Computed values

Y4Cd2MgZnAs4O4 in I-42m by r2SCAN meta-GGA → ΔE_f -2.02 eV atom⁻¹
tetragonal NbRuPt2 in P4/mmm, #123 by r²SCAN+SOC (remark: doubtful: it includes the strain energy of another functional's geometry) → ΔE_f -0.58 eV atom⁻¹
monoclinic Pt3PdCoNiSi6 in Pm, #6 by SOGGA → ΔE_f -0.68 eV atom⁻¹
cubic NbNiSn in F-43m, #216 by MACE-MPA-0 (machine-learned potential) → ΔE_f -0.28 eV atom⁻¹
tetragonal Co4Cu in I4/m, #87 by GAM (remark: doubtful: it includes the strain energy of another functional's geometry) → ΔE_f 0.11 eV atom⁻¹
β-Mg2P2O7 in C2/m by GGA-PBEsol → ΔE_f -2.65 eV atom⁻¹
monoclinic Ni2AuAgSn4 in C2/m, #12 by GGA-PBEsol → ΔE_f -0.22 eV atom⁻¹
orthorhombic TeO2 in Fdd2, #43 by MACE-MPA-0 (machine-learned potential) (remark: doubtful: it relaxed to a cell whose proportions differ from the given one's by over 8%) → ΔE_f -1.20 eV atom⁻¹ [experiment: TeO2 (P41212): formation enthalpy = -322.7 kJ/mol]
monoclinic Ba3Au2Ge4 in C2/m, #12 by r2SCAN meta-GGA → ΔE_f -0.72 eV atom⁻¹
monoclinic Zr2Ti2As4TeSe3 in C2, #5 by GGA-PBEsol → ΔE_f -0.99 eV atom⁻¹
tetragonal TiNb2Mo3 in P4/mmm, #123 by PET-MAD-S 1.6 (machine-learned potential) → ΔE_f -0.09 eV atom⁻¹
monoclinic Mg2Ge2SbAs3 in C2, #5 by r2SCAN meta-GGA → ΔE_f -0.29 eV atom⁻¹
CoCu in R-3m by PET-OMat-S (machine-learned potential) → ΔE_f 0.06 eV atom⁻¹
C14 HfFe2 by r²SCAN+rVV10 (remark: doubtful: it includes the strain energy of another functional's geometry) → ΔE_f -0.25 eV atom⁻¹
tetragonal VW4Si3 in I4/mcm, #140 by PET-OMat-S (machine-learned potential) → ΔE_f -0.28 eV atom⁻¹
Sr2AlGaP4O16 in C2/m by GGA-PBEsol → ΔE_f -2.49 eV atom⁻¹
Hf4Zr2C3O2 in C2 by MACE-MPA-0 (machine-learned potential) → ΔE_f -1.57 eV atom⁻¹
Mn5Ni in P-62m by MACE-MPA-0 (machine-learned potential) → ΔE_f -0.04 eV atom⁻¹
Cr3Si in Pm-3n by RPA@r²SCAN → ΔE_f -0.28 eV atom⁻¹ [experiment: formation enthalpy = -0.3578 eV/atom (A15)]
orthorhombic FeF2 in Pbcn, #60 by r2SCAN meta-GGA (remark: not the ground state) → ΔE_f -2.29 eV atom⁻¹ [experiment: FeF2 (rutile type, P42/mnm): formation enthalpy = -705.8 kJ/mol, or -2.438 eV/atom (298 K)]
cubic ZrAgZn2 in Fm-3m, #225 by TM (remark: doubtful: it includes the strain energy of another functional's geometry) → ΔE_f -0.19 eV atom⁻¹
CuPdAu10 in C2/m by PET-MAD-S 1.6 (machine-learned potential) → ΔE_f -0.03 eV atom⁻¹
orthorhombic V4Ni2P3 in Amm2, #38 by HSE06 hybrid DFT (remark: doubtful: it includes the strain energy of another functional's geometry) → ΔE_f -0.89 eV atom⁻¹
orthorhombic Zr2CuSi4 in Cmcm, #63 by DFT-LDA (remark: doubtful: it includes the strain energy of another functional's geometry) → ΔE_f -0.65 eV atom⁻¹